Calculated properties

1. ordered Ge₀.₅Si₂.₅N₄ (I4̄, tetragonal), neutral N vacancy (next to 1 Ge and 2 Si), periodic cell with 28 atoms: DFT (PBE) calculated max. energy gap near EF 1.201 eV, calculated gap between the highest occupied and lowest unoccupied levels 0.276 eV
2. ordered Mg₀.₅Zn₀.₅Te (R3m, rhombohedral): HSE06@PBE calculated max. energy gap near EF 2.253 eV, calculated gap between the highest occupied and lowest unoccupied levels 2.253 eV
3. Fe₂Se₃O₉ (P6₃/m, hexagonal): HSE06 hybrid DFT (remark: not the ground state) calculated max. energy gap near EF 2.941 eV, calculated gap between the highest occupied and lowest unoccupied levels 2.941 eV, highest spin magnetic moment among all atomic sites 4.226 μ_B
4. Sc₂O₃ (R3̄c, rhombohedral), As atom occupying an O lattice site, site fraction 1/24: r2SCANh (remark: doubtful) calculated max. energy gap near EF 1.739 eV [experiment: undoped Sc2O3 (Ia-3): optical gap = 5.65 eV (polycrystal, Tauc analysis of the UV absorption edge)]
5. MoSeTe (P3m1), Nb substituting for Mo (site 2 of 4), 8.33% Nb: DFT (PBE) calculated max. energy gap near EF 0.413 eV, calculated gap between the highest occupied and lowest unoccupied levels 0.000 eV
6. 2H-WTe₂, S atom occupying a Te lattice site, site fraction 1/16: PBE0@PBE calculated max. energy gap near EF 1.781 eV, calculated gap between the highest occupied and lowest unoccupied levels 1.781 eV [experiment: WTe2 (Pmn21): band gap = 0.07 eV (nanostructure, 1 layer, micro-focus laser ARPES at 30-40 K)]
7. Cu₂ZnHfSe₄ (I4̄, tetragonal): DFT (PBEsol) calculated max. energy gap near EF 1.025 eV, calculated gap between the highest occupied and lowest unoccupied levels 1.025 eV
8. Cs2LiInCl4 (P4mm): SCAN calculated max. energy gap near EF 3.345 eV, calculated gap between the highest occupied and lowest unoccupied levels 3.345 eV
9. CoNiTi₂O₆ (R3, rhombohedral), Fe atom occupying a Co lattice site, site fraction 1/4: DFT (PBE) calculated max. energy gap near EF 0.456 eV, calculated gap between the highest occupied and lowest unoccupied levels 0.000 eV
10. PbTe (I4/mmm, tetragonal), at a (001) biaxial strain of +1%: DFT-LDA calculated max. energy gap near EF 0.605 eV, calculated gap between the highest occupied and lowest unoccupied levels 0.605 eV [experiment: unstrained PbTe (cubic, Fm-3m): band gap = 0.29 eV (300 K)]
11. NaOH (Pbcm, orthorhombic), Cd atom occupying a Na lattice site, site fraction 1/8: revPBE calculated max. energy gap near EF 2.391 eV, calculated gap between the highest occupied and lowest unoccupied levels 0.000 eV
12. A-type Y₂O₃ (P3̄m1, trigonal), neutral H interstitial defect, periodic cell with 30 atoms: HSE06 hybrid DFT calculated max. energy gap near EF 4.898 eV, calculated gap between the highest occupied and lowest unoccupied levels 0.000 eV, total spin moment ms of the cell 1 μ_B, highest spin magnetic moment among all atomic sites 0.197 μ_B [experiment: undoped Y2O3 (Ia-3): band gap = 5.7 eV]
13. ordered Hg₀.₂Zn₀.₈S₀.₆Se₀.₄ (Cm, monoclinic), neutral Se antisite on the S site (site 3 of 3), periodic cell with 30 atoms: BLYP+U calculated max. energy gap near EF 0.392 eV, calculated gap between the highest occupied and lowest unoccupied levels 0.392 eV
14. ordered GaP₀.₇₅As₀.₂₅ (P4̄m2, tetragonal), Al atom occupying a Ga lattice site (next to 2 As and 2 P), site fraction 1/16: HSE06@PBE calculated max. energy gap near EF 2.012 eV, calculated gap between the highest occupied and lowest unoccupied levels 2.012 eV [experiment: GaP0.75As0.25 (alloy, F-43m): band gap = 2.12 eV (300 K, indirect, single-crystal epitaxial film, optical measurement)]
15. ordered InGa₀.₅Al₀.₅O₃ (P6̄m2, hexagonal): DFT (PBEsol) calculated max. energy gap near EF 1.786 eV, calculated gap between the highest occupied and lowest unoccupied levels 1.786 eV
16. SbSeI (P21/c): HSEsol calculated max. energy gap near EF 1.881 eV, calculated gap between the highest occupied and lowest unoccupied levels 1.881 eV [experiment: SbSeI (Pnma): band gap = 1.66 eV]
17. ScZnAlO₄ (R3m, rhombohedral), neutral O vacancy (next to 3 Sc and 1 Zn), 28-atom supercell, -3% in-plane biaxial strain, (0001)-oriented in the ordered crystal's frame: HSE06+D3(BJ) calculated max. energy gap near EF 3.236 eV, calculated gap between the highest occupied and lowest unoccupied levels 3.236 eV
18. zincblende CdS (F4̄3m, cubic), In atom occupying a Cd lattice site, site fraction 1/16: PBEsol+D3 calculated max. energy gap near EF 0.878 eV, calculated gap between the highest occupied and lowest unoccupied levels 0.000 eV [experiment: undoped CdS (sphalerite, F-43m): band gap = 2.42 eV (298 K)]
19. GeSi7 (P3m1), neutral Si vacancy (site 3 of 7), 32-atom cell: DFT (PBEsol) calculated max. energy gap near EF 0.432 eV, calculated gap between the highest occupied and lowest unoccupied levels 0.432 eV
20. ordered Ge₁.₅Si₁.₅N₄ (P6̄, hexagonal), neutral Ge antisite on the Si site, periodic cell with 28 atoms: HSE06@PBE calculated max. energy gap near EF 4.499 eV, calculated gap between the highest occupied and lowest unoccupied levels 4.499 eV
21. sellaite (MgF₂), neutral Mg vacancy, periodic cell with 24 atoms: PBE+D3 (remark: doubtful: the moment doesn't fit the electron count, so bands are partly filled on this k-mesh) calculated max. energy gap near EF 7.494 eV, calculated gap between the highest occupied and lowest unoccupied levels 0.000 eV [experiment: undoped MgF2 (P42/mnm): band gap = 12.0 eV]
22. HgZn₅SeTe₅ (P3m1, trigonal), Cu atom occupying a Zn lattice site (site 2 of 5), site fraction 1/15: DFT (PBEsol) calculated max. energy gap near EF 0.332 eV, calculated gap between the highest occupied and lowest unoccupied levels 0.000 eV
23. ordered Ga₀.₂Al₀.₈As (Cm, monoclinic): DFT (PBEsol) calculated max. energy gap near EF 1.341 eV, calculated gap between the highest occupied and lowest unoccupied levels 1.341 eV
24. AlGaB2P4 (P3m1), neutral Ga-on-B antisite (site 2 of 2), 32-atom cell: RPBE (remark: doubtful) calculated max. energy gap near EF 0.413 eV, calculated gap between the highest occupied and lowest unoccupied levels 0.413 eV